DFT results

Within r²SCAN, a neutral Zn antisite on the Mg site (site 3 of 3) in Mg5CuZn4 (space group #123) (40-atom simulation cell, with respect to the elemental phases) is found to have an E_form of -0.01 eV. Within r²SCAN, CeAg2In (space group #225) is found to have a theoretical energy band gap of 0.00 eV. Within HISS, a (110) slab of Co2Pt (space group #139) (film thickness 9.3 Å) is found to have an electronic DOS in a window of about ±0.2 eV centered on the Fermi energy of 0.248 states/eV per atom and an electron spin polarization in an energy window around EF of 17.43 %. In experiments on PbTe (cubic, Fm-3m), the work function is 5 eV (298 K). A (11-20) slab of PbTe (space group #194) (film thickness 6.7 Å) was studied in LDA, where its work function equals 4.57 eV. Within rMS-RPBEl, the (110) surface of In2PSb (space group I-42d) (8.8 Å film) is found to have a theoretical minimum direct band gap of 1.194 eV. Sb substituting for Sn in Ag2MnSnS4 (space group I-4) (1 in 4) was studied in r²SCAN, where its lattice parameter a equals 5.825 Å, its cell parameter along the c axis equals 11.19 Å, its average bond length at the dopant site (4 nearest neighbors) equals 2.518 Å and its ΔV/V (per-atom volumes) equals 0.570 %. Measurements on ZnP2 (P43212) find a volume of 19.82 Å³/atom (diffraction). ZnP2 (space group #33) was studied in r²SCAN, where its atomic volume equals 19.6 Å^3/atom. YHf4Co5 (space group #123) was studied in r²SCAN, where its theoretical energy band gap equals 0.00 eV. Experimentally, AlN (P63mc) has a band gap of 6.19 eV (7 K). wurtzite AlN (space group P63mc) was studied in optB88-vdW, where its theoretical largest eigenvalue gap in the neighborhood of the Fermi level equals 4.519 eV and its theoretical ε(lowest unoccupied) − ε(highest occupied) equals 4.519 eV. Within r²SCAN, Hf2FeCu (space group P4/mmm) is found to have an atomic volume of 16.3 Å^3/atom. Within PBEsol, a (001) slab of Tl2WCl4Br2 (space group #12) (film thickness 11.4 Å) is found to have a mean nearest-neighbour distance of 2.574 Å, a film thickness (nucleus to nucleus) of 8.688 Å and a shortest interatomic distance d_min of 2.339 Å. A (10-10) slab of PtAu (space group #194) (film thickness 7.3 Å) was studied in HISS (remark: doubtful), where its work function equals 5.72 eV. Within r²SCAN, a neutral vacancy on the Nb sublattice (site 5 of 7) in Nb13Rh3 (space group #38) (supercell size: 32 atoms, chemical potential limit: Nb-rich) is found to have an E_form of 3.21 eV. Within LDA, NaCd7O8 (space group P4/mmm) (far pair) (remark: doubtful: it includes the strain energy of another functional's geometry) is found to have an E(pair) − E(isolated defects) of 0.320 eV. Within HISS, a (100) film of SrTeO4 (approx. thickness 8 Å, Se instead of the outermost O) is found to have a theoretical minimum direct band gap of 2.331 eV. The (100) surface of Mg3Hf2TiN6 (space group C2/m) (19.8 Å film) was studied in HSE06, where its theoretical energy band gap equals 1.93 eV. Within AM05, ordered AgPtAl0.5Ga0.5 (space group #6) is found to have an electronic DOS in a window of about ±0.4 eV centered on the Fermi energy of 0.260 states/eV per atom. The (11-20) surface of CoPt2Ni2Si4 (space group P3m1) (7.8 Å film) was studied in PBEsol, where its surface formation energy equals 1.74 J m-2. A (010) slab of Sc3CoAg2 (space group #65) (film thickness 20.5 Å) was studied in PBEsol, where its work function equals 3.48 eV. Within MACE-MPA-0 (machine-learned potential), Ba4ZnCuH12 (space group #65) (remark: doubtful: the cell and its end members may not have kept one structure) is found to have an energy relative to the composition-weighted average of Ba2CuH6 and Ba2ZnH6 in their I4/mmm forms of -9.287 meV atom⁻¹. Bi substituting for Ge in a sheet of Ge2AlTaO6 (1 in 6) was studied in HSE12 (remark: doubtful), where its CBM depth below vacuum equals 2.49 eV. The (010) surface of Ta2NbAsP2 (space group Amm2) (5.0 Å film) was studied in r²SCAN, where its electronic DOS in a window of about ±0.2 eV centered on the Fermi energy equals 0.489 states/eV per atom. A (001) film of Sr3Rh4Zn2 (about 8 Å thick, orientation given in the ordered crystal's axes, with iridium in place of the outermost rhodium) was studied in PBEsol, where its theoretical energy band gap equals 0.00 eV. Within r²SCAN, As-site Te in MgNi2AsO6 (space group #146) (1-in-4 replacement) is found to have a lattice parameter a of 4.976 Å, a cell parameter along the c axis of 13.60 Å, an average bond length at the dopant site (6 nearest neighbors) of 1.927 Å and a ΔV/V (per-atom volumes) of 2.523 %.